DFT results

Q: What does DFT (r2SCAN) give for Al$_2$NP (Pmc2$_1$, no. 26)?
A: The lattice constant a is 3.470 angstrom, the b is 6.047 angstrom and the unit-cell edge length c is 5.623 angstrom.

Q: What does hybrid DFT (HSE06) give for Bi$_2$CsCuS$_4$ (P2$_1$/m, no. 11)?
A: The lattice constant a is 4.085 angstrom, the b is 14.44 angstrom and the unit-cell edge length c is 7.376 angstrom.

Q: What does DFT (r2SCAN) give for Rb2SnAs2 (Ibam)?
A: The lattice constant a is 7.502 angstrom, the b is 14.13 angstrom and the unit-cell edge length c is 6.958 angstrom.
Measurements on it find a = 7.454, b = 13.974, c = 6.942 Å (diffraction, on the paper's own axes).

Q: What does DFT (r2SCAN) give for AgAuSr (Pnma, no. 62)?
A: The lattice constant a is 7.581 angstrom, the b is 4.742 angstrom and the unit-cell edge length c is 8.308 angstrom.

Q: What does DFT (r2SCAN) give for Ag on the Cu site in Mg₄AuCu (I422) (substitution level 1/4)?
A: The lattice constant a is 6.504 angstrom, the unit-cell edge length c is 5.441 angstrom, the ⟨d$_{NN}$⟩ (dopant site, 10-fold coordination) is 2.815 angstrom and the relative change in volume per atom is 1.722 %.

Task: estimate the DFT (r2SCAN) result for Fe substituting for Si (site 2 of 2) in 4H-SiC (P63mc) (1 in 16).
Answer: lattice constant a 3.079 angstrom, unit-cell edge length c 10.08 angstrom, ⟨d$_{NN}$⟩ (dopant site, 4-fold coordination) 1.901 angstrom and relative change in volume per atom 0.187 %

Q: What does DFT (r2SCAN) give for Zn on the Sn site in Ga$_2$Sc$_5$Sn (Fmmm, no. 69) (1 of 4 replaced)?
A: The lattice constant a is 10.27 angstrom, the b is 10.27 angstrom, the unit-cell edge length c is 13.02 angstrom, the ⟨d$_{NN}$⟩ (dopant site, 10-fold coordination) is 3.019 angstrom and the relative change in volume per atom is -0.818 %.

Task: estimate the DFT (r2SCAN) result for Ag on the Cu site in Al$_6$Cu (I4/mmm, no. 139) (1 of 5 replaced).
Answer: lattice constant a 2.824 angstrom, unit-cell edge length c 26.91 angstrom, ⟨d$_{NN}$⟩ (dopant site, 12-fold coordination) 2.736 angstrom and relative change in volume per atom 1.366 %